LDA predicts that the (11$\bar{2}$0) surface plane of hexagonal Y$_2$CS (P6$_3$/mmc, #194) (7.3 Å film) has an E$_{vac}$ − E$_{VBM}$ of 3.59 eV.
r²SCAN+D3(BJ) gives a 2D slab of rhombohedral Sn$_3$S$_4$Se$_2$ (R3, #146) (1 layer) (remark: doubtful) an E$_{vac}$ − E$_{VBM}$ of 6.62 eV.
LDA predicts that the (001) surface plane of monoclinic GeSi$_5$ (P2$_1$/m, #11) (9.5 Å film, hydrogen-capped) has an E$_{vac}$ − E$_{VBM}$ of 4.84 eV.
HSE predicts that the (010) surface plane of monoclinic PbSnS$_2$ (C2/m, #12) (8.2 Å film) has an E$_{vac}$ − E$_{VBM}$ of 5.04 eV.
vdW-DF2 gives a 2D slab of rhombohedral Sc$_2$CF$_2$ (R$\bar{3}$m, #166) (1 layer) an E$_{vac}$ − E$_{VBM}$ of 5.31 eV.
HSE gives a (001)-oriented slab of Ni$_2$PtF$_8$ (about 8 Å thick (on the ordered crystal's own axes), with H for the outermost F) an E$_{vac}$ − E$_{VBM}$ of 7.90 eV.
r²SCAN+rVV10 predicts that the (11$\bar{2}$0) surface plane of trigonal GaAl$_3$N$_2$P$_2$ (P3m1, #156) (7.0 Å film) has an E$_{vac}$ − E$_{VBM}$ of 5.53 eV.
r²SCAN+rVV10 predicts that a 2D slab of trigonal germanium monosulfide (P3m1, #156) (1 layer) (remark: doubtful) has an E$_{vac}$ − E$_{VBM}$ of 6.75 eV. Experiment gives GeS (orthorhombic layered, Pnma) an ionisation energy of 5.74 eV (XPS).
HISS predicts that a neutral phosphorus vacancy defect ($\mathrm{v_{P}}$) in a sheet of CaPS$_3$ (40-atom cell) (remark: doubtful) has an E$_{vac}$ − E$_{VBM}$ of 5.24 eV.
HSE predicts that the (11$\bar{2}$0) surface plane of rhombohedral Pb$_4$SnS$_5$ (R$\bar{3}$m, #166) (8.3 Å film) has an E$_{vac}$ − E$_{VBM}$ of 4.68 eV.
GGA-PBEsol gives the (11$\bar{2}$0) surface plane of trigonal UBi$_2$O$_6$ (P$\bar{3}$m1, #164) (5.8 Å film) an E$_{vac}$ − E$_{VBM}$ of 5.22 eV.
HSE06+D3 predicts that a 2D slab of monoclinic NaTaBr$_6$ (C2/m, #12) (2 layers) has an E$_{vac}$ − E$_{VBM}$ of 7.74 eV.
HSEsol+SOC gives the (010) surface plane of monoclinic Cs$_3$IrF$_6$ (C2/m, #12) (9.6 Å film) an E$_{vac}$ − E$_{VBM}$ of 4.37 eV.
r²SCAN+rVV10 predicts that the (001) surface of TlMnCl3 (Pnma) (7.2 Å film) has an E$_{vac}$ − E$_{VBM}$ of 5.91 eV.
GGA-PBEsol gives the (100) surface plane of tetragonal Cu$_2$AlBSe$_4$ (I$\bar{4}$, #82) (8.1 Å film) (remark: doubtful: the cells may differ in a second way, such as a distortion that only some of them made, so their differences needn't come from the stated change) an E$_{vac}$ − E$_{VBM}$ of 5.42 eV.
r²SCAN predicts that the (100) surface plane of tetragonal CdHg$_2$Zn$_2$Se$_5$ (I$\bar{4}$m2, #119) (6.3 Å film) has an E$_{vac}$ − E$_{VBM}$ of 5.60 eV.
r²SCAN+rVV10 gives the (100) surface of LaYO2Te (I4mm) (4.0 Å film) an E$_{vac}$ − E$_{VBM}$ of 3.97 eV.
HISS gives the (001) surface plane of monoclinic NaSnF$_2$Cl (P2$_1$/m, #11) (7.7 Å film) an E$_{vac}$ − E$_{VBM}$ of 6.94 eV.
HSE gives the (010) surface plane of monoclinic InAl$_2$P$_3$ (Cc, #9) (17.8 Å film) an E$_{vac}$ − E$_{VBM}$ of 5.99 eV.
GGA-PBEsol predicts that the (001) surface plane of orthorhombic SrPtH$_4$ (Immm, #71) (3.5 Å film) has an E$_{vac}$ − E$_{VBM}$ of 5.80 eV.
HSE predicts that a 2D slab of monoclinic W$_2$SeTe$_3$ (P2/m, #10) (1 layer) (remark: doubtful) has an E$_{vac}$ − E$_{VBM}$ of 5.23 eV.
GGA-PBEsol predicts that the (010) surface of MgCdSeTe (Cc) (13.2 Å film) has an E$_{vac}$ − E$_{VBM}$ of 5.78 eV.
rVV10 gives a 2D slab of monoclinic RhTeBr (P2$_1$/m, #11) (2 layers) an E$_{vac}$ − E$_{VBM}$ of 5.99 eV.
HSE06+D3 predicts that a 2D slab of monoclinic Hf$_3$Se$_4$Te$_2$ (C2/m, #12) (1 layer) has an E$_{vac}$ − E$_{VBM}$ of 5.35 eV.
GAM gives the (001) surface plane of tetragonal SiGe (P4$_1$22, #91) (6.9 Å film, hydrogen-capped) an E$_{vac}$ − E$_{VBM}$ of 5.23 eV.
r²SCAN predicts that the (100) surface plane of orthorhombic yttrium nickelate (Pnma, #62) (8.2 Å film) has an E$_{vac}$ − E$_{VBM}$ of 5.74 eV.
LDA gives the (010) surface plane of orthorhombic Cu$_2$SiS$_3$ (Fdd2, #43) (16.5 Å film) an E$_{vac}$ − E$_{VBM}$ of 5.25 eV.
r²SCAN+D3(BJ) predicts that a 2D slab of trigonal Zr$_3$S$_5$Te (P31m, #157) (2 layers) has an E$_{vac}$ − E$_{VBM}$ of 6.21 eV.
TASK predicts that the (010) surface plane of laurionite-type BaHOCl (11.9 Å film) has an E$_{vac}$ − E$_{VBM}$ of 5.68 eV.
HSE06+D3 predicts that a 2D slab of orthorhombic GaAlSe$_3$ (Cmc2$_1$, #36) (1 layer) has an E$_{vac}$ − E$_{VBM}$ of 6.74 eV.
r²SCAN gives the (100) surface of CdSe (Pmmn) (10.8 Å film) an E$_{vac}$ − E$_{VBM}$ of 6.09 eV. When CdSe (wurtzite, P63mc) is measured, the ionisation energy is 6.62 eV (photothreshold).
r²SCAN+rVV10 predicts that the (110) surface plane of cubic potassium hexafluoronickelate(IV) (Fm$\bar{3}$m, #225) (8.6 Å film) has an E$_{vac}$ − E$_{VBM}$ of 8.57 eV.